Calculations on ordered Ge0.875Si0.125 (space group P-4m2, tetragonal) (-2.4% biaxial strain in (001), no Poisson relaxation) with GW (G0W0 from PBE) yield a calculated smallest direct gap of 0.950 eV. With DFT-HSE06, we obtain for Ba3Mg4Sb6Zn2 (space group P31m, trigonal) (-0.8% uniaxial deformation along [11-20]) a calculated smallest direct gap of 1.235 eV, a hole mass (harmonic mean over directions) of 0.217 m_e, an energy relative to the unstrained cell of 0.427 meV/atom and a uniaxial stress, positive in tension of -0.526 GPa. With DFT-HSE06, we obtain for As3B7NP3 (space group R3m, rhombohedral) a calculated smallest direct gap of 0.753 eV. With B3LYP, we obtain for Zn4STe3 (space group R3m) a calculated smallest direct gap of 1.725 eV. With DD-r²SCANH, we obtain for carbon dioxide (CO2) (space group Pbcn, orthorhombic) (pressurized to 4.5 GPa) a calculated smallest direct gap of 11.63 eV. Calculations on Ba2CdB2O6 (space group R-3m) with PBEsol+SOC yield a calculated smallest direct gap of 3.088 eV. With HSE12s, we obtain for GeMgSe2 (space group Cmc21, orthorhombic) a calculated smallest direct gap of 0.642 eV and a hole mass (harmonic mean over directions) of 0.451 m_e. With DD-RSH-CAM, we obtain for KScSe2 (space group P3m1, trigonal) a calculated smallest direct gap of 3.308 eV. With LC-ωPBE, we obtain for SrCuSeF (space group P4/nmm) a calculated smallest direct gap of 7.426 eV. When SrCuSeF (P4/nmm) is measured, the optical gap is 2.8 eV (at an unstated temperature, by optical transmission, on a film). Calculations on C6HI2N3O6 (space group C2, monoclinic) with HISS+SOC yield a calculated smallest direct gap of 2.942 eV. With DFT-HSE06, we obtain for W3MoS8 (space group Imm2) (at 8 GPa) a calculated smallest direct gap of 2.030 eV. When Mo0.25W0.75S2 (alloy, P63/mmc) is measured, the band gap is 2.27 eV (1 layer, 300 K, scanning tunnelling spectroscopy). With GW (G0W0 from PBE), we obtain for B3 magnesium telluride (ε_biax = +1% in the (110) plane) a calculated smallest direct gap of 3.579 eV. In experiments on unstrained MgTe (F-43m), the band gap is 3.5 eV (quoted in the Experimental column of Table 1). Calculations on ordered Bi2Se2Te0.5S0.5 (space group C2/m, monoclinic) with rev-vdW-DF2 yield a calculated smallest direct gap of 0.224 eV. Calculations on Cu2HgSiS4 (space group I-42m) with DD-r²SCANH yield a calculated smallest direct gap of 1.358 eV and a median energy of the optical transitions of 5.587 eV. With DD-RSH-CAM, we obtain for C10H11NTe (space group P-1) a calculated smallest direct gap of 5.153 eV. With r²SCAN+D3(BJ)-ATM, we obtain for C13H16Ru (space group P-1, triclinic) (pressurized to 6 GPa) a calculated smallest direct gap of 3.431 eV.